Calculated properties

Within r²SCAN+rVV10, La3GeC (Pm-3m) is found to have a volume of 26.9 Å³ per atom.
Within DFT-HSE06, Na8SrZnW2N8 (C2) is found to have a volume of 15.2 Å³ per atom.
Within DFT-r2SCAN, tetragonal Ca5Pt3 (I4/mcm) is found to have a volume of 25.2 Å³ per atom.
orthorhombic ZrTaGa4 (Pmmm) was studied in DFT-r2SCAN, where its volume equals 16.8 Å³ per atom.
orthorhombic Hf9PdZn3Pb (Amm2) was studied in r²SCAN+rVV10, where its volume equals 20.1 Å³ per atom.
Within r²SCAN+D4, Li2H4TeO6 (P1) is found to have a volume of 8.3 Å³ per atom.
Mo3Pt2N (P4132) was studied in DFT-r2SCAN, where its volume equals 13.4 Å³ per atom.
Within DFT-r2SCAN, triclinic Mn7W(PO4)12 (P1) is found to have a volume of 11.5 Å³ per atom.
orthorhombic PdPbSn (Cmce) was studied in DFT-r2SCAN, where its volume equals 23.4 Å³ per atom.
Within DFT-r2SCAN, monoclinic ZnGa5TiN7 (Cm) is found to have a volume of 11.6 Å³ per atom.
tetragonal Sr2YFe3O8 (P4/mmm) was studied in r²SCAN+U, where its volume equals 12.5 Å³ per atom. As measured, Sr2YFe3O8 (P4/mmm) has a volume of 12.52 Å³/atom (diffraction).
triclinic Al2V4O13 (P-1) was studied in DFT-r2SCAN, where its volume equals 12.5 Å³ per atom.
Within DFT-r2SCAN, hexagonal W3Au2C2 (P63/mmc) is found to have a volume of 13.2 Å³ per atom.
triclinic PbGe7O16 (P1) (without spin polarization) was studied in DFT-HSE06, where its volume equals 16.2 Å³ per atom.
Within DFT-r2SCAN, hexagonal Tb2Ir3Si (P63/mmc) is found to have a volume of 17.3 Å³ per atom.
rhombohedral Cs6ZnAs2Se (R-3m) was studied in r²SCAN+rVV10, where its volume equals 45.6 Å³ per atom.
Within r²SCAN+rVV10, rhombohedral Rb7InTe4 (R-3m) is found to have a volume of 49.0 Å³ per atom.
Within DFT-r2SCAN, CsNb8O14 (C2/m) is found to have a volume of 12.6 Å³ per atom.
Within r²SCAN+rVV10, La32CTe23 (I-4) is found to have a volume of 31.2 Å³ per atom.
Within r²SCAN+rVV10, CsNa2Th4Mg6P6N4F (I4/mmm) is found to have a volume of 20.0 Å³ per atom.
Within DFT-r2SCAN, Hf2MnCo3 (R-3m) is found to have a volume of 14.1 Å³ per atom.
cubic Co2MnSn (Fm-3m) was studied in DFT-r2SCAN, where its volume equals 13.2 Å³ per atom. Experimentally, Co2MnSn (Fm-3m) has a volume of 13.57 Å³/atom (diffraction).
trigonal NiZr7Te14 (P3) was studied in DFT-r2SCAN, where its volume equals 31.7 Å³ per atom.
orthorhombic RbNaNiAs2 (Cmcm) was studied in DFT-HSE06, where its volume equals 24.5 Å³ per atom.
Within DFT-r2SCAN, tetragonal BaZn2Si2 (I4/mmm) is found to have a volume of 20.4 Å³ per atom.
Within DFT-HSE06, monoclinic Nd2GaAlO6 (P21/c) is found to have a volume of 11.1 Å³ per atom.
monoclinic CuAlF6 (C2/m) was studied in r²SCAN+rVV10, where its volume equals 10.9 Å³ per atom.
Within DFT-r2SCAN, BaSc2TeSe3 (Cmcm) is found to have a volume of 27.5 Å³ per atom.
PdAu3Re4N8 (P63/mmc) was studied in DFT-PBEsol, where its volume equals 11.4 Å³ per atom.
Within DFT-r2SCAN, CaZrTeO6 (P312) is found to have a volume of 13.7 Å³ per atom.
LiBiSc2Mo6O24 (P21) was studied in DFT-r2SCAN, where its volume equals 17.3 Å³ per atom.
rhombohedral AcBN2 (R-3c) was studied in r²SCAN+rVV10, where its volume equals 14.1 Å³ per atom.